Simulation summary

When cubic Lu15Co16Ni17 [F-43m] is calculated with r²SCAN, the mean atomic volume is 14.3 Å^3/atom.
When triclinic KBa7Sr7Gd(O2)16 [P1] is calculated with r²SCAN, the mean atomic volume is 15.6 Å^3/atom.
We ran r²SCAN on Na8Mg2In4SnGeTeSe4S11 [P1] and found that its mean atomic volume is 26.4 Å^3/atom.
When trigonal Lu2BiO2 [P-3m1] is calculated with r²SCAN+rVV10, the mean atomic volume is 18.1 Å^3/atom.
When hexagonal SmNb4S8 [P63/mmc] is calculated with r²SCAN, the mean atomic volume is 21.2 Å^3/atom.
When triclinic Ca7Fe8BTe8O48 [P1] is calculated with r²SCAN+U, the mean atomic volume is 12.7 Å^3/atom.
When rhombohedral NaHf2TaN4 [R-3m] is calculated with r²SCAN, the mean atomic volume is 12.0 Å^3/atom.
When trigonal SrPa2O6 [P-31m] is calculated with r²SCAN, the mean atomic volume is 17.0 Å^3/atom.
When monoclinic VBO4 [P21/c] is calculated with r²SCAN, the mean atomic volume is 13.3 Å^3/atom.
We ran r²SCAN+rVV10 on orthorhombic CsAgZrTe2S [Cmcm] and found that its mean atomic volume is 30.2 Å^3/atom.
When Cu3VS4 (P-43m) is measured, the volume is 19.59 Å³/atom (diffraction). When sulvanite Cu3VS4 [P-43m] is calculated with r²SCANh, the mean atomic volume is 19.6 Å^3/atom.
When tetragonal Ti4Re2OsPd [P4/mmm] is calculated with r²SCAN, the mean atomic volume is 14.9 Å^3/atom.